First-principles data

According to HSE06@PBE, a 2D form of ordered In0.5Ga0.5S0.5Se0.5 (remark: doubtful) has an ionization energy of 6.40 eV.
According to r2SCAN meta-GGA, 27R-SiC (+1% biaxial strain in the (0001) plane) has a strain normal to the (0001) plane of -0.168 %.
At the DFT (PBEsol) level, ordered Ga0.5Al0.5P (No. 156) shows an elastic constant C33 of 180.6 GPa, an elastic constant C44 of 38.60 GPa, a Poisson's ratio (Hill average) of 0.265, a Vickers hardness (empirical estimate) of 7.218 GPa, a longitudinal speed of sound in a polycrystal of 6.783 km/s and a transverse speed of sound in a polycrystal of 3.838 km/s.
At the PET-OMat-S (machine-learned potential) level, Cs2Mg2SbBi (No. 99) shows a lowest optical phonon at the zone centre (negative if imaginary) of 48.99 cm⁻¹.
At the DFT (PBE) level, SrTi2HfO6 (No. 123) shows a density of states within about 0.2 eV of the Fermi level of 0.453 states/eV per atom.
At the DFT (PBE) level, Cu3Au-type MnPt3 (at 12 GPa) shows a net moment of 1.04 μB/atom. Experiment gives MnPt3 (Pm-3m) a net moment of 1.01 μB/atom (give or take 0.08, on a bulk sample).
According to TPSS, BaIn2Si2 (No. 99) (remark: doubtful) has a density of states within about 0.2 eV of the Fermi level of 0.158 states/eV per atom.
According to SevenNet-l3i5 (machine-learned potential), CdPb2Te3 (No. 164) (remark: without LO-TO splitting) has a top optical phonon of 114 cm-1.
According to rigid-ion Morse (force field), ordered Mg0.75Zn0.25O (No. 25) (+1.5% biaxial strain in the (010) plane, other dimensions held) has an energy relative to the unstrained cell of 4.825 meV/atom and a mean in-plane stress, positive in tension of 4.407 GPa.
At the GFN1-xTB (tight binding) level, rock salt PbSe shows a volume of 26.0 Å³/atom. In experiments on it, the volume is 28.45 Å³/atom (120 K, diffraction).
At the MACE-MPA-0 (machine-learned potential) level, ordered AlSb0.5P0.5 (No. 160) shows a volume of 24.7 Å³/atom.
At the PET-OMAD-S (machine-learned potential) level, ordered CsCl0.5Br0.5 (No. 99) (-1.5% biaxial strain in the (001) plane, other dimensions held) shows an energy relative to the unstrained cell of 2.156 meV/atom and a mean in-plane stress, positive in tension of -0.666 GPa.
According to PBE+D3(BJ), HfSSe (No. 156) (+2% uniaxial strain along [11-20]) has a mean transverse strain of -0.369 %.
According to DFT (PBE), Li3AuO3 (No. 136) has a density of 5.766 g/cm³, a mean distance to the nearest neighbour of 1.953 Å, a lattice constant a of 9.208 Å, a lattice constant c of 3.611 Å and a mean distance from the Au site to its 4 nearest neighbours of 2.041 Å. In experiments on it, the density is 5.93 g/cm³ (powder, from unit cell) and a = 9.111, c = 3.576 Å (diffraction).
At the vdW-DF-C09 level, Si7C3Ge4 (R3m) shows an energy of formation of 0.32 eV/atom.
According to rVV10, Al2B2N3Sb (No. 187) has a density of states within about 0.2 eV of the Fermi level of 0.521 states/eV per atom.
At the PET-OMAD-S (machine-learned potential) level, W3MoGe3Si5 (P4mm) shows a lowest optical phonon at the zone centre (negative if imaginary) of 77.30 cm⁻¹.
At the r2SCAN meta-GGA level, sinoite (Si2N2O) (+3% biaxial strain in the (001) plane) shows a lowest optical phonon at the zone centre (negative if imaginary) of 196.6 cm⁻¹.
According to DFT (PBEsol), cubic perovskite RbZnF3 (Pm-3m) (+2% biaxial strain in the (110) plane, other dimensions held) has a mean distance to the nearest neighbour of 2.243 Å, a shortest distance from F to its first shell of neighbours of 2.073 Å and a longest distance from F to its first shell of neighbours of 2.093 Å.
At the RPBE level, ordered Sc0.5Al0.5N (No. 59) shows a volume of 10.3 Å³/atom.
At the rSCAN level, Co3NiSi4 (No. 146) (+2% biaxial strain in the (11-20) plane) shows a density of states within about 0.2 eV of the Fermi level of 0.392 states/eV per atom.
According to SevenNet-l3i5 (machine-learned potential), Na4ZnTe2Cl2 (No. 139) has an energy of formation of -1.08 eV/atom.
At the PBE0 level, B4N3P (No. 215) shows a calculated smallest direct gap of 3.683 eV.
According to DFT (PBE), K2ReCl3Br3 (No. 160) (+4.5% shear strain between [0001] and [1-100]) has a mean distance to the nearest neighbour of 2.689 Å, a shortest distance from Re to its first shell of neighbours of 2.369 Å and a longest distance from Re to its first shell of neighbours of 2.538 Å.
According to SevenNet-0+D3(BJ) (machine-learned potential), ordered Ba0.5Sr0.5ZrO3 (No. 38) has a volume of 14.9 Å³/atom.
At the HSE06@PBE level, Pb2ZrSnO6 (No. 225) (on the lattice of Ba2ZrSnO6) shows a calculated band gap of 3.67 eV.
At the PBE0@PBE level, ordered WS1.25Se0.75 (No. 156) (-0.5% biaxial strain in the (0001) plane) shows a calculated band gap of 1.84 eV.
At the PET-OMAD-S (machine-learned potential) level, MgCdAsCl (No. 187) shows a shear modulus (Hill average) of 15.74 GPa, a Young's modulus (Hill average) of 42.68 GPa, an elastic constant C11 of 71.16 GPa, an elastic constant C12 of 52.68 GPa, an elastic constant C13 of 23.38 GPa and an elastic constant C33 of 103.6 GPa.
At the r2SCAN meta-GGA level, a 2D form of GaTe shows an ionization energy of 5.52 eV.
According to DFT (PBE), ordered Cd0.5Hg0.5S (No. 115) has a calculated band gap of 0.30 eV.
According to DFT (PBEsol), Fe2Pd (No. 164) (on the lattice of Fe2Ni) has a net moment of 0.39 μB/atom.
According to DFT (PBE), ordered Mg0.375Zn0.625O (No. 44) (+1.5% biaxial strain in the (010) plane, other dimensions held) has a calculated band gap of 1.54 eV.